24R-silicon carbide (R3m), +1.5% shear strain between [1-100] and [0001] by PBE -> theoretical smallest direct gap 2.777 eV; vs experiment: unstrained SiC (cubic, F-43m): smallest direct gap 6.0 eV (300 K)
Cd2InGa3O8 (R-3m), -1.2% biaxial strain in the (0001) plane by r²SCAN+D3(BJ) -> theoretical smallest direct gap 1.971 eV
trigonal Na2LiF3 (P-3m1), -1% biaxial strain in the (0001) plane by HSE06@PBE -> theoretical smallest direct gap 8.860 eV
BaAl2HfO6 (P4/mmm) by HSE06@PBE -> theoretical smallest direct gap 4.383 eV
InAlN2 (P3m1), +3% uniaxial strain along [0001] by HSE06@PBE -> theoretical smallest direct gap 1.626 eV; vs experiment: Al0.5In0.5N (alloy, wurtzite, P63mc): optical gap 2.56 eV (film, sputtered on sapphire, degenerate n-type 10^20-10^21 cm-3, Burstein-Moss shifted)
rhombohedral CsLaNF (R3m), -3% uniaxial strain along [11-20] by HSE06@PBE -> theoretical smallest direct gap 2.456 eV
rhombohedral PbMg3Se2Te2 (R3m) by r2SCAN -> theoretical smallest direct gap 1.871 eV
monoclinic Cd4S2SeTe (Cm) by r2SCAN -> theoretical smallest direct gap 0.881 eV
cubic CsTlCl3 (cesium thallium trichloride) (Fm-3m) by rSCAN -> theoretical smallest direct gap 1.800 eV
trigonal Al3PAs2 (P3m1), +1% biaxial strain in the (11-20) plane by HSE06@PBE -> theoretical smallest direct gap 2.594 eV
orthorhombic Pb2ZrTiO6 (PZT 50/50) (Pmm2) by HSE03 -> theoretical smallest direct gap 3.385 eV
orthorhombic ordered In0.25Sc0.75N (Pmm2), +3% biaxial strain in the (001) plane, other dimensions held by HSE06 -> theoretical smallest direct gap 2.195 eV
orthorhombic RbYCdN2 (P222), +2.4% biaxial strain in the (100) plane, other dimensions held by PBEsol -> theoretical smallest direct gap 0.270 eV
rhombohedral PbSnI6 (R3) by LDA -> theoretical smallest direct gap 0.724 eV
monoclinic ordered Hf0.5Zr0.5O2 (Pc), -4.5% biaxial strain in the (001) plane by PBE -> theoretical smallest direct gap 3.958 eV
tetragonal ordered GaP0.25As0.75 (P-4m2) by HSE06 -> theoretical smallest direct gap 1.502 eV; vs experiment: GaP0.25As0.75 (alloy, F-43m): band gap 1.72 eV (film, photoluminescence)